Computed values

Crystal; Space group; System; Method; Remark; Result; expt.
MoWN2; Imm2; -; AM05; -; "N(E) within ~0.2 eV of EF 0.502 states/eV per atom; mean carrier speed at the Fermi energy 6.104 10⁵ m/s"; -
FePb2TaO6; Fm-3m; -2% biaxial strain in the (111) plane; DFT-PBEsol; doubtful; net magnetization 0.48 μB/atom; -
w-boron nitride; P6_3mc, no. 186; uniaxial strain ∥ [11-20]: +1.5%; HSE06@PBE; -; computed band gap 6.57 eV; unstrained BN (phase not stated): band gap 6.4 eV (300 K, indirect)
MgSc; Pm-3m; on the lattice of MgEr; DFT (LDA); -; "N(E) within ~0.2 eV of EF 1.416 states/eV per atom; mean carrier speed at the Fermi energy 2.885 10⁵ m/s"; -
ordered Sn0.5Ge0.5O2; P321, no. 150; -; HSE06@PBE; -; computed band gap 4.00 eV; -
WMo3N4; C2/m; -2.4% biaxial strain in the (100) plane; DFT-r2SCAN; -; "a 12.54 Å; b lattice parameter 2.784 Å; unit-cell parameter c 4.831 Å; crystallographic density Dx 11.26 g/cc; average nearest-neighbor distance ⟨dNN⟩ 2.157 Å; strain along the (100) plane normal 1.548 %"; -
HfSi3C2Ge2; P3m1, no. 156; -; DFT (LDA); -; N(E) within ~0.2 eV of EF 0.341 states/eV per atom; -
Tl2InI3 (thallium indium iodide); Cmmm, no. 65; at 1.5 GPa; DFT (LDA); -; volume 31.7 Å^3/atom; -
ZrSnSSe3; P3m1, no. 156; ε_biax = -2.4% in the (0001) plane; DFT-PBEsol; -; hole conductivity effective mass (directional harmonic mean) 0.453 mₑ; -
ordered W0.8Mo0.2N; Amm2, no. 38; uniaxial strain ∥ [010]: +2%; DFT-PBE; -; "N(E) within ~0.2 eV of EF 0.542 states/eV per atom; strain energy Es 6.461 meV per atom; axial stress under uniaxial loading (tensile positive) 9.928 GPa"; -
Nb2CS; Pmc2_1, no. 26; at 4.5 GPa; DFT-r2SCAN; -; "crystallographic density Dx 6.503 g/cc; average nearest-neighbor distance ⟨dNN⟩ 2.138 Å; S-site bond length averaged over the 4 nearest neighbours 2.497 Å"; -
AgBiCl4; -; sheet; DFT-r2SCAN; -; computed band gap 2.04 eV; -
indium niobate; Cmmm, no. 65; ε_biax = +2.4% in the (010) plane; DFT-PBE; -; volume 13.3 Å^3/atom; unstrained InNbO4 (P2/c): volume 11.96 Å³/atom (diffraction)
MgZn2In2O6 (magnesium zinc indium oxide); R3m, no. 160; ε_biax = +0.8% in the (0001) plane; MACE-MPA-0+D3(BJ) (machine-learned potential); -; volume 13.1 Å^3/atom; -
ordered Al0.5In0.5As; P-3m1, no. 164; at 2 GPa; rVV10; -; volume change -4.615 %; -
ordered Ga1.5Al0.5O3; Cm, no. 8; -; DFT-PBEsol; -; hole conductivity effective mass (directional harmonic mean) 3.958 mₑ; -
LaGeGa; I-4m2; -; DFT-PBE; -; computed band gap 0.00 eV; -
tin selenide; -; nanosheet, using the GeSe cell parameters; PW91; -; valence band maximum below the vacuum level 4.12 eV; -
Ga4BAs2Sb3; R3m, no. 160; -; PET-MAD-S 1.6 (machine-learned potential); -; frequency of the lowest Γ-point optical mode (negative values denote imaginary frequencies) 40.00 cm^-1; -
AgGaSeTe; Cm; -1.6% uniaxial strain along [001]; DFT-r2SCAN; -; "N(E) within ~0.2 eV of EF 0.353 states/eV per atom; mean carrier speed at the Fermi energy 6.731 10⁵ m/s"; -
Ag2Cd intermetallic; I4/mmm, no. 139; ε_biax = -1.5% in the (001) plane; PET-OMAD-S (machine-learned potential); -; volume 17.6 Å^3/atom; -
SnReS2Se2; P-6m2, no. 187; -; PBE+D3(BJ); -; volume 20.9 Å^3/atom; -
CsSnI2Br perovskite; P4/mmm, no. 123; uniaxial ε_[100] = +2%, ε⊥ = 0; DFT-PBEsol; doubtful: the gap is so narrow that the bands may be crossed or inverted; computed minimum direct band gap 0.102 eV; CsSnI2Br (alloy, Pm-3m): band gap 1.41 eV (film, 295 K, diffuse reflectance)
Ge2Si5; Cm, no. 8; at 1 GPa; Tersoff (force field); -; volume 20.5 Å^3/atom; -
InGa2As2Sb; Imm2, no. 44; -; DFT-PBEsol; -; elastic Debye temperature θD 266.1 K; -
Al3PAs2; P3m1, no. 156; -; DFT-PBEsol; -; formation energy -0.47 eV per atom; -
Ta; Fm-3m; -; DFT-PBE; -; "N(E) within ~0.2 eV of EF 1.176 states/eV per atom; mean carrier speed at the Fermi energy 5.799 10⁵ m/s"; -
GaBN2; Aem2; -; rev-vdW-DF2; -; CBM effective mass 0.54 mₑ; -
hcp Sn; P63/mmc; -; SCAN; doubtful; mean carrier speed at the Fermi energy 12.95 10⁵ m/s; -
TiIr3O8; C2/m; -; PBEsol+U; -; N(E) within ~0.4 eV of EF 0.424 states/eV per atom; -
NbWS2Se2; -; nanosheet; r²SCAN+rVV10; -; N(E) within ~0.2 eV of EF 0.468 states/eV per atom; -
ZrSi5C5Sn; P3m1, no. 156; -; DFT-PBEsol; -; volume 13.0 Å^3/atom; -